* intermetallic In<sub>6</sub>Sn (space group #12), -0.75% equibiaxial strain in (001): GGA-PBE (remark: doubtful: the k-mesh, or the interpolation on it, may be too coarse) density of states within about 0.2 eV of the Fermi level 0.438 states/eV per atom
* TiSiO4 (space group Cmmm), +2% biaxial strain in the (001) plane: GGA-PBEsol volume 9.4 Å³ per atom
* 2H-barium manganite (space group #194): GGA-PBE (remark: not the ground state) lattice constant a 5.753 Å, lattice constant c 4.922 Å, density 5.656 g/cm³, mean distance to the nearest neighbour 2.110 Å [measured: a = 5.694, c = 4.806 Å (hexagonal); BaMnO3 (β, hexagonal, P63/mmc): density = 6.11 g/cm³ (X-ray density)]
* ruthenium nickel germanide (RuNiGe<sub>2</sub>) (space group #4), -0.8% equibiaxial strain in (010): GGA-PBEsol energy relative to the unstrained cell 1.553 meV/atom, mean in-plane stress, positive in tension -2.266 GPa
* dhcp aluminum, +3% equibiaxial strain in (0001): GGA-PBEsol lattice constant a 2.922 Å, lattice constant c 9.060 Å, density 2.676 g/cm³, mean distance to the nearest neighbour 2.824 Å, shortest distance from Al to its first shell of neighbours 2.824 Å, longest distance from Al to its first shell of neighbours 2.922 Å [measured: unstrained Al (phase not stated): density = 2.7 g/cm³ (293 K, cubic)]
* AuIn (space group P3m1): GGA-PBE volume 24.1 Å³ per atom
* indium monosulfide (space group #58), biaxially strained by +3.6% in the (100) plane, cell otherwise fixed: GGA-PBE mean distance to the nearest neighbour 2.569 Å, shortest distance from S to its first shell of neighbours 2.569 Å, longest distance from S to its first shell of neighbours 2.598 Å
* intermetallic La<sub>2</sub>Au<sub>4</sub>AgIn (space group #166): LAK (remark: doubtful: it includes the strain energy of another functional's geometry) energy of formation -0.72 eV per atom
* intermetallic Au<sub>3</sub>Bi<sub>3</sub>In<sub>2</sub>Sn (space group #156): revPBE+D3(BJ) theoretical band gap 0.00 eV
* HfTiO4 (space group Cmmm): GGA-PBEsol volume 11.3 Å³ per atom
* barium mercury hydride (Ba<sub>2</sub>HgH<sub>6</sub>) (space group #139): PET-OMAD-S (machine-learned potential) energy of formation -0.33 eV per atom
* scandium indium aluminum nitride (Sc<sub>2</sub>InAl<sub>2</sub>N<sub>5</sub>) (space group #166), +1% uniaxial strain parallel to [0001]: GGA-PBE theoretical smallest direct gap 2.292 eV
* yttrium aluminum nitride (YAlN<sub>2</sub>) (space group #187): PET-OMat-S (machine-learned potential) lowest optical phonon at the zone centre (negative if imaginary) -330.8 cm⁻¹
* MnFe5 (space group P-3m1), +1.5% biaxial strain in the (0001) plane: r²SCAN net moment 2.60 μB per atom
* Bi1 Fe2 O6 Ti1 (space group R3), under uniaxial strain of +2.4% in the [1-100] direction: PET-OMat-S (machine-learned potential) (remark: not the ground state) volume 12.2 Å³ per atom
* calcium osmium oxide (CaOsO<sub>3</sub>) (space group #140), +0.75% uniaxial strain parallel to [110]: GGA-PBE mean transverse strain -0.187 %
* InGaSSe (space group #187), pressure: 2 GPa: PBE+D3(BJ) lowest optical phonon at the zone centre (negative if imaginary) 26.87 cm⁻¹
* arsenic triiodide (space group #148), pressure: 1 GPa: r2SCAN+D3(BJ) lattice constant a 7.032 Å, lattice constant c 19.78 Å, density 5.359 g/cm³, mean distance to the nearest neighbour 2.759 Å, shortest distance from As to its first shell of neighbours 2.759 Å [measured: AsI3 (BiI3 type, R-3) at ambient pressure: a = 7.187 Å; AsI3 (hexagonal, R-3) at ambient pressure: density = 4.73 g/cm³ (298 K)]
* ordered Sn<sub>0.75</sub>Ge<sub>0.25</sub>Se<sub>2</sub> (space group #12): DFT-LDA volume 23.9 Å³ per atom
* titanium niobium carbide (TiNbC<sub>2</sub>) (space group #227): r²SCAN volume 10.7 Å³ per atom
* TaV2Si3C6 (space group P3m1): GGA-PBEsol volume 11.2 Å³ per atom
* copper indium oxide (space group #33), pressure: 8 GPa: GGA-PBE volume 12.8 Å³ per atom [measured: CuInO2 (R-3m) at ambient pressure: volume = 13.60 Å³/atom (diffraction)]
* Y2InVO7 (space group Cm): PET-OMat-S+D3(BJ) (machine-learned potential) bulk modulus 99 GPa
* niobium molybdenum oxide (NbMoO<sub>4</sub>), atomically thin sheet: DFT-LDA density of states within about 0.2 eV of the Fermi level 0.333 states/eV per atom
* dimagnesium carbide (space group #225): r²SCAN theoretical band gap 1.11 eV
* Ti2Si (space group Fd-3m): DFT-LDA density of states within about 0.4 eV of the Fermi level 0.846 states/eV per atom
* intermetallic CoAuSn<sub>2</sub> (space group #164), lattice parameters set to CoCuSn<sub>2</sub> values: r²SCAN density of states within about 0.2 eV of the Fermi level 0.447 states/eV per atom, mean Fermi velocity 7.444 10⁵ m/s
* rutile GeO2 (space group P42/mnm), +2% biaxial strain in the (100) plane, other dimensions held: rigid-ion Morse (force field) energy relative to the unstrained cell 15.36 meV/atom, mean in-plane stress, positive in tension 12.53 GPa
* B11 TiAg (space group P4/nmm), +1.5% uniaxial strain along [100]: DFT-LDA density of states within about 0.2 eV of the Fermi level 0.414 states/eV per atom, mean Fermi velocity 4.443 10⁵ m/s, energy relative to the unstrained cell 1.284 meV/atom, uniaxial stress, positive in tension 1.795 GPa
* ordered Mg<sub>0.5</sub>Zn<sub>0.5</sub>O (space group #156): r²SCAN theoretical band gap 1.86 eV [measured: Mg0.5Zn0.5O (alloy, P63mc): band gap = 4.5 eV (film)]
* rocksalt hafnium nitride, -1.2% equibiaxial strain in (001): PET-OMat-S (machine-learned potential) lowest optical phonon at the zone centre (negative if imaginary) 461.6 cm⁻¹
* Cu2In3Sn (space group Amm2), at 4.5 GPa: r²SCAN longest distance from Sn to its first shell of neighbours 3.204 Å, change in volume -6.271 %